Simulation summary

According to DD-PBE0, BaLaCuS2Se (Cmcm) has a computed bandgap of 2.36 eV.
At the r²SCAN level, SrPtTeO6 (P312) (-3% biaxial strain parallel to (0001)) shows a computed bandgap of 3.05 eV.
At the HSE level, Cs2Ac2SeS3 (Pm) (+1.6% [100] uniaxial strain, lateral dimensions fixed) shows a computed bandgap of 3.40 eV.
According to HSE06+D3(BJ), HfZrPtS6 (P3m1) (+0.75% biaxial strain in the (0001) plane) has a computed bandgap of 0.99 eV.
At the HSE level, Nb4Pd (Fmmm) shows a computed bandgap of 0.00 eV.
As measured, SrS2 (C2/c) has a band gap of 2.47 eV (nanostructure, diffuse reflectance). At the HSE level, SrS2 (C2/c) shows a computed bandgap of 2.57 eV.
At the HSE level, Al2PAs (P-4m2) (-2% biaxial strain parallel to (110)) shows a computed bandgap of 1.98 eV.
In experiments on unstrained SiO2 (phase not stated), the band gap is 9.0 eV (300 K). According to optB86b-vdW, SiO2 (P21/c) (-1.5% biaxial strain parallel to (100)) has a computed bandgap of 5.62 eV.